Task: estimate the DFT-PBEsol result for Pb4SSe2Te (R3m) (remark: without LO-TO splitting).
Answer: maximum zone-center phonon frequency (no LO-TO splitting) 195 cm^-1

Q: What does optB88-vdW give for PbGe (Imm2)?
A: The density of states N(E) averaged over approximately EF ± 0.2 eV is 0.163 states/eV per atom.

Task: estimate the HSE06+D3(BJ) result for CuF3 (C2/m).
Answer: theoretical VBM–CBM gap 3.65 eV

Q: What does r²SCAN+D3(BJ) give for Mg2Ta2IBr7 (Cm)?
A: The V/N is 26.4 Å^3/atom.

Task: estimate the r²SCAN+SOC result for Ga4N3As (P3m1) (uniaxial strain ε = +1.5% along [1-100]).
Answer: theoretical VBM–CBM gap 0.00 eV

Task: estimate the MS1 result for Ag2SiS3 (Cmc21).
Answer: ΔEf -0.34 eV atom⁻¹

Task: estimate the DFT-PBEsol result for BeCdGe2As4 (I-4).
Answer: orientationally averaged effective hole mass (harmonic average) 0.083 m_0, Hill-averaged shear modulus GH 38.40 GPa, aggregate Young's modulus Y (VRH) 96.76 GPa, stiffness matrix element C11 102.1 GPa and stiffness matrix element C12 49.43 GPa

Task: estimate the DFT (LDA) result for ScNi2Al (P4/mmm).
Answer: density of states N(E) averaged over approximately EF ± 0.2 eV 0.647 states/eV per atom and mean Fermi velocity ⟨vF⟩ 4.382 10⁵ m/s

Task: estimate the rVV10 result for CaCsSCl (R3m) (remark: doubtful).
Answer: orientationally averaged effective hole mass (harmonic average) 1.657 m_0

Q: What does DFT-r2SCAN give for NaFeS3 (R-3) ((0001) plane strained biaxially by +1%)?
A: The cell parameter a is 6.017 angstrom, the lattice parameter c is 18.47 angstrom, the mass per unit volume is 3.011 g cm⁻³, the nearest-neighbor distance averaged over all atoms is 2.351 angstrom, the shortest Na–X distance (X in the first shell) is 2.892 angstrom and the maximum first-shell bond length around sodium is 3.392 angstrom.

Task: estimate the DFT-r2SCAN result for AgAu5S2F4 (C2/m).
Answer: V/N 17.0 Å^3/atom

Task: estimate the DFT-HSE06 result for chalcopyrite CuGaS2 (I-42d) (remark: doubtful: two programs disagree under PBEsol).
Answer: theoretical VBM–CBM gap 2.15 eV
Measurements on CuGaS2 (I-42d) find a band gap of 2.43 eV (chalcopyrite, 300 K).

Q: What does HISS give for IrCoCuAl (F-43m)?
A: The stiffness matrix element C44 is 116.6 GPa, the largest local magnetic moment (spin contribution) is 1.820 μ_B and the VRH Poisson's ratio is 0.329.

Task: estimate the DFT-HSE06 result for NbCoPd (Imm2) (remark: doubtful).
Answer: ΔEf -0.03 eV atom⁻¹

Q: What does B3LYP give for rutile GeO2 (P42/mnm) (+2.25% shear strain between [001] and [110])?
A: The lowest ω_opt(Γ) (< 0 if imaginary) is 177.0 cm^-1.

Q: What does DFT-PBEsol give for RuPtO4 (Cmmm) (remark: without LO-TO splitting)?
A: The maximum zone-center phonon frequency (no LO-TO splitting) is 724 cm^-1.

Q: What does DFT-r2SCAN give for TaNi5 (P-62m)?
A: The V/N is 11.5 Å^3/atom.

Task: estimate the DSH+SOC result for ScSi2NbO8 (I-4).
Answer: theoretical lowest direct bandgap 5.495 eV

Q: What does DFT-PBEsol give for Mn2N (P63/mmc) ((0001) plane strained biaxially by +1.2%) (remark: without LO-TO splitting)?
A: The maximum zone-center phonon frequency (no LO-TO splitting) is 585 cm^-1.

Task: estimate the r²SCAN+D3(BJ) result for Ba3NF3 (Pm-3m).
Answer: orientationally averaged effective hole mass (harmonic average) 0.474 m_0

Task: estimate the optB86b-vdW result for W2Ru3Ag3 (Amm2).
Answer: V/N 15.3 Å^3/atom

Q: What does optB88-vdW give for 4H-Ag (P63/mmc) (+1% biaxial strain in the (0001) plane)?
A: The V/N is 17.8 Å^3/atom.
Experiment gives unstrained Ag (P63/mmc) a volume of 18.04 Å³/atom (diffraction).

Q: What does DFT-HSE06 give for face-centered cubic Ir?
A: The density of states N(E) averaged over approximately EF ± 0.2 eV is 0.700 states/eV per atom and the mean Fermi velocity ⟨vF⟩ is 9.853 10⁵ m/s.

Task: estimate the SCAN result for ordered InP0.2Sb0.8 (I-4) (remark: doubtful: it includes the strain energy of another functional's geometry).
Answer: ΔEf -0.21 eV atom⁻¹